DFT results

DFT-PBEsol predicts that rock-salt scandium arsenide has a Poisson's ratio (Hill average) of 0.246, a longitudinal speed of sound in a polycrystal of 5.798 km/s, a transverse speed of sound in a polycrystal of 3.367 km/s and an elastic Debye temperature of 410.6 K.

DFT-PBEsol predicts that TiCr3N4 (titanium chromium nitride) (space group Pm-3m) (remark: not the ground state) has a Poisson's ratio (Hill average) of 0.256, a longitudinal speed of sound in a polycrystal of 8.813 km/s, a transverse speed of sound in a polycrystal of 5.051 km/s and an elastic Debye temperature of 811.2 K.

DFT-PBEsol predicts that Ba2InPO6 (space group Fm-3m) has a Poisson's ratio (Hill average) of 0.253, a longitudinal speed of sound in a polycrystal of 6.432 km/s, a transverse speed of sound in a polycrystal of 3.701 km/s and an elastic Debye temperature of 531.4 K.

hybrid DFT (HSE06) gives MgInGa4S8 (magnesium indium gallium sulfide) (space group F-43m) a Poisson's ratio (Hill average) of 0.396.

DFT-PBEsol predicts that the Ti-Pt compound Ti5Pt3 (space group Im-3m) has a Poisson's ratio (Hill average) of 0.378, a longitudinal speed of sound in a polycrystal of 4.768 km/s, a transverse speed of sound in a polycrystal of 2.110 km/s and an elastic Debye temperature of 285.6 K.

DFT (LDA) gives Be2Zn (space group Fd-3m) a Poisson's ratio (Hill average) of 0.221, a longitudinal speed of sound in a polycrystal of 7.066 km/s, a transverse speed of sound in a polycrystal of 4.228 km/s and an elastic Debye temperature of 661.9 K.

HSEsol predicts that the Zr-Ru-Rh-Ga compound ZrRuRhGa (space group F-43m) has a Poisson's ratio (Hill average) of 0.278, a longitudinal speed of sound in a polycrystal of 6.146 km/s, a transverse speed of sound in a polycrystal of 3.410 km/s and an elastic Debye temperature of 459.7 K.

DFT-PBEsol predicts that La4O (lanthanum oxide) (space group Pm-3m) has a Poisson's ratio (Hill average) of 0.256, a longitudinal speed of sound in a polycrystal of 3.645 km/s, a transverse speed of sound in a polycrystal of 2.087 km/s and an elastic Debye temperature of 231.5 K.

DFT-PBEsol gives Rb2TaCl6 (rubidium tantalum chloride) (space group Fm-3m) a Poisson's ratio (Hill average) of 0.268, a longitudinal speed of sound in a polycrystal of 2.487 km/s, a transverse speed of sound in a polycrystal of 1.400 km/s and an elastic Debye temperature of 153.9 K.

vdW-DF2 gives Rb2HgSe (rubidium mercury selenide) (space group Fm-3m) a Poisson's ratio (Hill average) of 0.296, a longitudinal speed of sound in a polycrystal of 2.521 km/s, a transverse speed of sound in a polycrystal of 1.356 km/s and an elastic Debye temperature of 134.4 K.

SevenNet-0 (machine-learned potential) gives CrAl4 (space group Im-3m) a Poisson's ratio (Hill average) of 0.298, a longitudinal speed of sound in a polycrystal of 7.862 km/s, a transverse speed of sound in a polycrystal of 4.218 km/s and an elastic Debye temperature of 536.5 K.

GAM predicts that the Mn-Co compound Mn3Co (space group Pm-3m) (remark: doubtful) has a Poisson's ratio (Hill average) of 0.261, a longitudinal speed of sound in a polycrystal of 7.242 km/s, a transverse speed of sound in a polycrystal of 4.117 km/s and an elastic Debye temperature of 623.2 K.

DFT-PBEsol predicts that K2CaMgF6 (potassium calcium magnesium fluoride) (space group Fm-3m) has a Poisson's ratio (Hill average) of 0.278, a longitudinal speed of sound in a polycrystal of 6.009 km/s, a transverse speed of sound in a polycrystal of 3.331 km/s and an elastic Debye temperature of 450.9 K.

DFT-PBEsol predicts that NaSrAs (sodium strontium arsenide) (space group F-43m) has a Poisson's ratio (Hill average) of 0.264, a longitudinal speed of sound in a polycrystal of 4.024 km/s, a transverse speed of sound in a polycrystal of 2.279 km/s and an elastic Debye temperature of 242.0 K.

DFT-PBEsol predicts that zinc-blende magnesium selenide (space group F-43m) (1.5 GPa) has a Poisson's ratio (Hill average) of 0.380, a longitudinal speed of sound in a polycrystal of 4.652 km/s, a transverse speed of sound in a polycrystal of 2.048 km/s and an elastic Debye temperature of 234.2 K.

DFT-PBEsol predicts that K2SnWO6 (potassium tin tungsten oxide) (space group Fm-3m) has a Poisson's ratio (Hill average) of 0.244, a longitudinal speed of sound in a polycrystal of 7.080 km/s, a transverse speed of sound in a polycrystal of 4.119 km/s and an elastic Debye temperature of 583.1 K.

DFT-PBEsol predicts that Zn2HfO4 (space group Fd-3m) has a Poisson's ratio (Hill average) of 0.374, a longitudinal speed of sound in a polycrystal of 5.543 km/s, a transverse speed of sound in a polycrystal of 2.488 km/s and an elastic Debye temperature of 369.6 K.

hybrid DFT (HSE06) predicts that CaAlF6 (calcium aluminum fluoride) (space group Fm-3m) has a Poisson's ratio (Hill average) of 0.350.

DFT-PBEsol gives the W-Rh compound WRh (space group Pmma) a Poisson's ratio (Hill average) of 0.282, a longitudinal speed of sound in a polycrystal of 5.707 km/s, a transverse speed of sound in a polycrystal of 3.143 km/s and an elastic Debye temperature of 428.3 K.

DFT-PBEsol predicts that the Zr-Zn-Cu compound ZrZnCu4 (space group F-43m) has a Poisson's ratio (Hill average) of 0.310, a longitudinal speed of sound in a polycrystal of 5.309 km/s, a transverse speed of sound in a polycrystal of 2.788 km/s and an elastic Debye temperature of 391.4 K.

DFT-PBEsol predicts that TaSiP2 (space group Amm2) has a Poisson's ratio (Hill average) of 0.291, a longitudinal speed of sound in a polycrystal of 5.735 km/s, a transverse speed of sound in a polycrystal of 3.111 km/s and an elastic Debye temperature of 416.1 K.

DFT-PBEsol predicts that Zr6PdSb (zirconium palladium antimonide) (space group Pm-3) has a Poisson's ratio (Hill average) of 0.301, a longitudinal speed of sound in a polycrystal of 4.959 km/s, a transverse speed of sound in a polycrystal of 2.648 km/s and an elastic Debye temperature of 321.9 K.

hybrid DFT (HSE06) gives La3AlS (lanthanum aluminum sulfide) (space group Pm-3m) a Poisson's ratio (Hill average) of 0.272, a longitudinal speed of sound in a polycrystal of 4.489 km/s, a transverse speed of sound in a polycrystal of 2.513 km/s and an elastic Debye temperature of 260.2 K.

DFT-PBEsol gives KBaV2O6 (potassium barium vanadium oxide) (space group Fm-3m) a Poisson's ratio (Hill average) of 0.232, a longitudinal speed of sound in a polycrystal of 8.106 km/s, a transverse speed of sound in a polycrystal of 4.790 km/s and an elastic Debye temperature of 704.0 K.

DFT-PBEsol gives Na4Br3I (space group Pm-3m) a Poisson's ratio (Hill average) of 0.268, a longitudinal speed of sound in a polycrystal of 3.179 km/s, a transverse speed of sound in a polycrystal of 1.790 km/s and an elastic Debye temperature of 195.6 K.

HISS gives the Re-Ga compound Re3Ga (space group Fm-3m) a Poisson's ratio (Hill average) of 0.357, a longitudinal speed of sound in a polycrystal of 5.215 km/s, a transverse speed of sound in a polycrystal of 2.459 km/s and an elastic Debye temperature of 339.9 K.

DFT-PBEsol predicts that the La-Cu-Ga compound La2CuGa (space group Pmm2) has a Poisson's ratio (Hill average) of 0.289, a longitudinal speed of sound in a polycrystal of 3.479 km/s, a transverse speed of sound in a polycrystal of 1.896 km/s and an elastic Debye temperature of 220.7 K.

DFT-PBEsol gives the Nb-Pt-Ag compound Nb6PtAg (space group Pm-3) a Poisson's ratio (Hill average) of 0.320, a longitudinal speed of sound in a polycrystal of 5.483 km/s, a transverse speed of sound in a polycrystal of 2.821 km/s and an elastic Debye temperature of 365.0 K.

DFT-PBEsol predicts that Sc6Sn2N (scandium tin nitride) (space group Fm-3m) has a Poisson's ratio (Hill average) of 0.282, a longitudinal speed of sound in a polycrystal of 5.445 km/s, a transverse speed of sound in a polycrystal of 2.998 km/s and an elastic Debye temperature of 369.7 K.

DFT-PBEsol predicts that rock-salt YP (space group Fm-3m) has a Poisson's ratio (Hill average) of 0.221, a longitudinal speed of sound in a polycrystal of 6.225 km/s, a transverse speed of sound in a polycrystal of 3.724 km/s and an elastic Debye temperature of 438.1 K.

DFT-PBEsol predicts that the Zr-Ru-Au-Zn compound ZrRuAuZn (space group Pmmm) has a Poisson's ratio (Hill average) of 0.362, a longitudinal speed of sound in a polycrystal of 4.591 km/s, a transverse speed of sound in a polycrystal of 2.137 km/s and an elastic Debye temperature of 284.6 K.

DFT-PBEsol gives Ti3AlC (space group Pm-3m) a Poisson's ratio (Hill average) of 0.228, a longitudinal speed of sound in a polycrystal of 8.475 km/s, a transverse speed of sound in a polycrystal of 5.028 km/s and an elastic Debye temperature of 684.5 K. When it is measured, the Poisson's ratio is 0.25 (powder).